{"compound": "Hf4PtPd", "space_group": "P4/mmm", "method": "r2SCAN+SOC", "density of states within about 0.2 eV of the Fermi energy [states/eV per atom]": 0.540}
{"compound": "Co2B", "space_group": "C2/m", "method": "HSE06", "density of states within about 0.2 eV of the Fermi energy [states/eV per atom]": 0.233, "DOS spin polarization near EF [%]": 13.12, "maximum spin magnetic moment on a single atom [Bohr magnetons]": 1.899, "lab value": "Co2B (I4/mcm): ordered moment = 0.81 μB (single crystal, for Co, magnetometry)"}
{"compound": "GeCu3", "space_group": "P63/mmc", "method": "r2SCAN", "density of states within about 0.2 eV of the Fermi energy [states/eV per atom]": 0.268}
{"compound": "WC-type ZrS", "method": "rMS-RPBEl", "density of states within about 0.2 eV of the Fermi energy [states/eV per atom]": 0.089}
{"compound": "V2Mn3Al", "space_group": "Cmmm", "system": "+1.6% uniaxial strain along [100]", "method": "TM", "remark": "doubtful", "density of states within about 0.2 eV of the Fermi energy [states/eV per atom]": 0.700, "DOS spin polarization near EF [%]": 9.12, "maximum spin magnetic moment on a single atom [Bohr magnetons]": 2.351}
{"compound": "α-Ti", "space_group": "P63/mmc", "method": "r2SCAN", "density of states within about 0.2 eV of the Fermi energy [states/eV per atom]": 0.934, "average vF [10⁵ m/s]": 3.111, "directionally averaged bare plasma frequency [eV]": 3.917, "in-plane Drude plasma frequency [eV]": 3.852, "intraband plasma energy for polarisation parallel to the c axis [eV]": 4.045, "directionally averaged resistivity–mean free path product [10⁻¹⁶ Ω m²]": 12.01, "lab value": "plasma energy = 2.52 eV (Drude fit by eye to infrared optical constants)"}
{"compound": "RuBaAs", "space_group": "P4/nmm", "system": "(001) in-plane biaxial strain of -2%", "method": "SCAN", "density of states within about 0.2 eV of the Fermi energy [states/eV per atom]": 0.635}
{"compound": "Rh2Ir", "space_group": "Immm", "method": "PBEsol", "density of states within about 0.2 eV of the Fermi energy [states/eV per atom]": 1.094, "average vF [10⁵ m/s]": 5.030, "directionally averaged bare plasma frequency [eV]": 8.463, "directionally averaged resistivity–mean free path product [10⁻¹⁶ Ω m²]": 4.337}
{"compound": "GaAg2CaGe", "space_group": "I4mm", "method": "LDA+U", "density of states within about 0.2 eV of the Fermi energy [states/eV per atom]": 0.419}
{"compound": "CrCoNi2", "space_group": "P4/mmm", "system": "on the lattice of CrCoPt2", "method": "r2SCAN+SOC", "density of states within about 0.2 eV of the Fermi energy [states/eV per atom]": 1.160, "maximum spin magnetic moment on a single atom [Bohr magnetons]": 3.328, "magnitude of the largest atomic orbital magnetic moment [Bohr magnetons]": 0.079}
{"compound": "NiAu7", "space_group": "Fm-3m", "method": "PBEsol", "density of states within about 0.2 eV of the Fermi energy [states/eV per atom]": 0.395}
{"compound": "ordered Mg3In0.5Al0.5", "space_group": "P4/mmm", "method": "HSE06", "remark": "doubtful: the k-mesh, or the interpolation on it, may be too coarse", "density of states within about 0.2 eV of the Fermi energy [states/eV per atom]": 0.371}
{"compound": "Al4PtRh3", "space_group": "Pmmm", "system": "3 GPa", "method": "WC", "density of states within about 0.2 eV of the Fermi energy [states/eV per atom]": 0.271}
{"compound": "TiZrSi", "space_group": "I4/mmm", "method": "r2SCAN+SOC", "density of states within about 0.2 eV of the Fermi energy [states/eV per atom]": 0.905}
{"compound": "K2TaRuO6", "space_group": "Fm-3m", "method": "SCAN", "remark": "not the ground state; doubtful: the run may have ended in a false, metastable or unconverged electronic or spin state", "density of states within about 0.2 eV of the Fermi energy [states/eV per atom]": 0.566, "maximum spin magnetic moment on a single atom [Bohr magnetons]": 0.000}
{"compound": "Bi2Pt2Pd", "space_group": "R-3m", "system": "(0001) in-plane biaxial strain of +2%", "method": "LDA", "density of states within about 0.2 eV of the Fermi energy [states/eV per atom]": 0.448, "strain energy per atom [meV atom⁻¹]": 8.463, "mean in-plane stress σ∥ (positive = tensile) [GPa]": 3.206}